We ran optB88-vdW on ordered Ti2CTe0.5Se1.5 in Amm2 and found that its average volume per atom is 20.9 A^3/atom.
When ordered LiAl0.75Ga0.25O2 in C2 is calculated with MACE-MPA-0 (machine-learned potential), the average volume per atom is 11.1 A^3/atom.
When NiPdSi2 in Pmn21 is calculated with PBEsol, the average volume per atom is 13.2 A^3/atom.
When CrMo3N4 in P-6m2 is calculated with SevenNet-l3i5 (machine-learned potential), the average volume per atom is 9.8 A^3/atom.
When AgSe3 in Im-3m is calculated with revPBE+D3(BJ), the average volume per atom is 20.3 A^3/atom.
When ordered ScIn0.5Ga0.5Si2O7 in C2 is calculated with PBEsol, the average volume per atom is 11.4 A^3/atom.
We ran PET-MAD-S 1.6 (machine-learned potential) on AlGa2In3As3N3 in P3m1 and found that its average volume per atom is 18.9 A^3/atom.
When white tin (tin) is calculated with PBEsol, the average volume per atom is 26.9 A^3/atom. When it is measured, the volume is 27.05 Å³/atom (diffraction).
When ordered NbPSe0.5S0.5 in C2 is calculated with PBEsol, the average volume per atom is 16.4 A^3/atom.
We ran PBE on CeGa2Al2 in I4/mmm and found that its average volume per atom is 20.0 A^3/atom.
When zinc-blende titanium carbide is calculated with PBE, the average volume per atom is 13.3 A^3/atom. Experimentally, TiC (Fm-3m) has a volume of 10.13 Å³/atom (diffraction).
We ran PBEsol on ordered YSc0.5In0.5N2 in C2/m and found that its average volume per atom is 13.1 A^3/atom.
We ran PBE on fluorite-type zirconium dihydride and found that its average volume per atom is 9.2 A^3/atom. In experiments on ZrH2 (I4/mmm), the volume is 9.09 Å³/atom (diffraction).
We ran SevenNet-0 (machine-learned potential) on ordered Hf0.5Zr0.5Mn2 in P63mc and found that its average volume per atom is 14.3 A^3/atom.
When Al2GaInSc2N6 in Amm2 is calculated with PET-MAD-S 1.6 (machine-learned potential), the average volume per atom is 10.3 A^3/atom.
When WTaGeSi3 in P4mm is calculated with PBEsol, the average volume per atom is 14.2 A^3/atom.